- TaGe (P63/mmc): MACE-MPA-0 (machine-learned potential) B0 115 GPa
- CsCl-type BeNi: DFT-PBE mean atomic volume 8.9 Å³/atom
- titanium dioxide (P6222), -3% equibiaxial strain in (11-20): GFN1-xTB (tight binding) mean atomic volume 16.6 Å³/atom; vs measured: unstrained TiO2 (P42/mnm): volume = 10.41 Å³/atom (diffraction)
- CdZnBr4, ultrathin sheet, using the CdZnCl4 cell parameters: DFT-HSE06 calculated band-gap energy 4.69 eV
- Sc2InAlN4 (Cmmm), uniaxial strain ∥ [100]: +2%: HSEsol calculated direct gap Eg,dir 1.925 eV
- BaHg (Pm-3m), +2% biaxial strain in the (001) plane, other dimensions held: optB86b-vdW (remark: doubtful) E_strain 5.180 meV per atom
- LuVHg (I4mm): DFT-r2SCAN (remark: not the ground state) net magnetic moment μ 1.33 μB per atom
- TiTaNbIr9 (P4mm): DFT-PBEsol (remark: doubtful: it includes the strain energy of another functional's geometry) enthalpy of formation -0.67 eV/atom
- Sn3SSe5, sheet: DFT-PBE calculated band-gap energy 0.81 eV
- Pb2AlNbO6 (P4/mmm): DFT-PBE unit cell dimension a 3.984 Å, c 7.891 Å, density 8.355 g/cc, average nearest-neighbor distance 2.107 Å, shortest Nb nearest-neighbour distance 1.992 Å, maximum distance from Nb to its first-shell neighbors 1.996 Å
- Sr2TiRuO6 (P4/mmm), +1.5% equibiaxial strain in (001): DFT-PBE unit cell dimension a 5.698 Å, c 3.858 Å, density 5.570 g/cc, average nearest-neighbor distance 2.128 Å, shortest Ru nearest-neighbour distance 1.929 Å, maximum distance from Ru to its first-shell neighbors 2.033 Å
- MgCuZn4O6 (P3m1): DFT-PBEsol highest spin moment of any atom 0.022 μB
- CaCu2SnSe4 (I-4): SCAN calculated band-gap energy 0.22 eV
- InBSb2 (R3m), under 3 GPa pressure: DFT-PBEsol mean atomic volume 24.2 Å³/atom
- AuCu3-type ScIn3: DFT-r2SCAN (remark: doubtful) DOS within ~0.2 eV of EF 0.482 states/eV per atom, Fermi velocity averaged over the Fermi surface 6.048 10⁵ m/s
- MgCo2 (P63/mmc), non-spin-polarized: DFT (LDA) unit cell dimension a 4.632 Å, c 7.603 Å, density 6.684 g/cc, average nearest-neighbor distance 2.423 Å; vs measured: MgCo2 (P63/mmc): a = 4.855, c = 7.941 Å (powder X-ray diffraction)